## CGeO$_6$Pb (space group P2, No. 3), at 2.5 GPa
rev-vdW-DF2 results
theoretical VBM–CBM gap: 1.1 eV

## titanium(IV) oxide (TiO$_2$) (space group P4$_2$/nmc, No. 137), keeping the HfO$_2$ lattice
MS2 results
theoretical VBM–CBM gap: 2.2 eV
measured: unstrained TiO2 (phase not stated): band gap = 3.2 eV (bulk)

## Ir$_3$Ni$_2$RuSi$_3$ (space group P3m1, No. 156), under uniaxial strain of -1% in the [0001] direction
r²SCAN+rVV10 results
theoretical VBM–CBM gap: 0.0 eV

## S$_3$TeW$_2$ (space group P3m1, No. 156)
rVV10 results
theoretical VBM–CBM gap: 0.4 eV

## Na2Ti2Sb2O (space group I4/mmm), +2.4% biaxial strain in the (110) plane
PBE results
theoretical VBM–CBM gap: 0.0 eV

## AlAs$_3$In$_2$ (space group P3m1, No. 156)
PBE0@PBE results
theoretical VBM–CBM gap: 1.5 eV

## Bi$_2$Pt$_2$SrZr (space group R3m, No. 160), ε$_{biax}$ = +2.25% in the (0001) plane
LDA results
theoretical VBM–CBM gap: 0.0 eV

## Al3In2N5 (space group R-3m)
r2SCAN results
theoretical VBM–CBM gap: 2.9 eV

## Ni6In2BiSb (space group Pmm2), +0.5% biaxial strain in the (100) plane
rSCAN results
theoretical VBM–CBM gap: 0.0 eV

## ClCu$_2$N (space group P4$_2$, No. 77)
PBE results
theoretical VBM–CBM gap: 0.0 eV

## HfTe$_8$W (space group P422, No. 89), ε$_{biax}$ = -0.75% in the (001) plane
revPBE results
theoretical VBM–CBM gap: 0.0 eV

## AlCu$_2$GaTe$_4$ (space group I$\bar{4}$, No. 82), under uniaxial strain of +2.4% in the [100] direction, other dimensions fixed
PBE results
theoretical VBM–CBM gap: 0.4 eV
measured: AlCu2GaTe4 (alloy, I-42d): band gap = 1.65 eV (film, optical absorption)

## Cu$_2$GaInO$_4$ (space group P$\bar{3}$m1, No. 164)
RPBE results
theoretical VBM–CBM gap: 0.4 eV

## BaO$_6$SnSrTi (space group F$\bar{4}$3m, No. 216)
PBEsol results
theoretical VBM–CBM gap: 3.1 eV

## CuBr (space group P63mc)
LDA results
theoretical VBM–CBM gap: 0.4 eV
measured: CuBr (F-43m): band gap = 2.94 eV (298 K)

## Al$_3$As$_2$Sb (space group Imm2, No. 44)
HSE06@PBE results
theoretical VBM–CBM gap: 1.6 eV

## indium(II) sulfide (InS), 2D form, keeping the InSe lattice
HSEsol results
theoretical VBM–CBM gap: 2.1 eV

## O$_4$SiSn (space group Cmmm, No. 65), ε$_{biax}$ = -3% in the (100) plane
HSE06@PBE results
theoretical VBM–CBM gap: 4.5 eV

## In2AlP2As (space group P3m1)
HSE06 results
theoretical VBM–CBM gap: 1.4 eV

## BaSe$_6$SrZr$_2$ (space group P$\bar{6}$m2, No. 187), keeping the BaSrZr$_2$S$_6$ lattice
PBE+rVV10L results
theoretical VBM–CBM gap: 0.0 eV

## Al5C3N (space group P63/mmc), -2% uniaxial strain along [0001]
PBEsol results
theoretical VBM–CBM gap: 1.4 eV
measured: unstrained Al5C3N (alloy, P63/mmc): band gap = 2.2 eV

## AlGa$_2$P$_3$ (space group I$\bar{4}$m2, No. 119), under uniaxial strain of +1% in the [100] direction, other dimensions fixed
HSE06@PBE results
theoretical VBM–CBM gap: 2.2 eV

## 8H-ZnS (space group P63mc)
PBE+D3 results
theoretical VBM–CBM gap: 2.2 eV
measured: band gap = 3.83 eV (8H)

## cubic rubidium germanium triiodide, at 1.5 GPa
HSE06@PBE results
theoretical VBM–CBM gap: 0.9 eV

## Ge$_4$SSe$_2$Te (space group Pm, No. 6)
LDA results
theoretical VBM–CBM gap: 0.5 eV

## 4H-germanium, strained +1.12% in shear between [1$\bar{1}$00] and [0001]
mBJ results
theoretical VBM–CBM gap: 0.5 eV

## C$_4$TaTi$_2$V (space group C2/m, No. 12), ε$_{biax}$ = -1.5% in the (001) plane
PBEsol results
theoretical VBM–CBM gap: 0.0 eV

## tantalum dioxide fluoride (TaO$_2$F) (space group P4$_2$/mmc, No. 131), ε$_{biax}$ = -1.6% in the (100) plane
LDA results
theoretical VBM–CBM gap: 2.0 eV
measured: unstrained TaO2F (perovskite-type with empty A site, Pm-3m): band gap = 4.1 eV (powder, diffuse reflectance)

## InAlNAs (space group Pmm2)
optB88-vdW results
theoretical VBM–CBM gap: 0.0 eV

## cadmium monoxide (CdO) (space group F$\bar{4}$3m, No. 216)
HSE06 results
theoretical VBM–CBM gap: 1.0 eV
measured: CdO (Fm-3m): optical gap = 2.29 eV (polycrystal, direct, Burstein-shifted, electron concentration 0.9 to 1.6e20 cm-3, photocurrent quantum yield spectra)

## In2Al4PAs5 (space group Cm), on the lattice of Ga2Al4PAs5
HSE06@PBE results
theoretical VBM–CBM gap: 2.2 eV

## GeSi5N8 (space group R-3m), at 1.5 GPa
HSE06@PBE results
theoretical VBM–CBM gap: 3.7 eV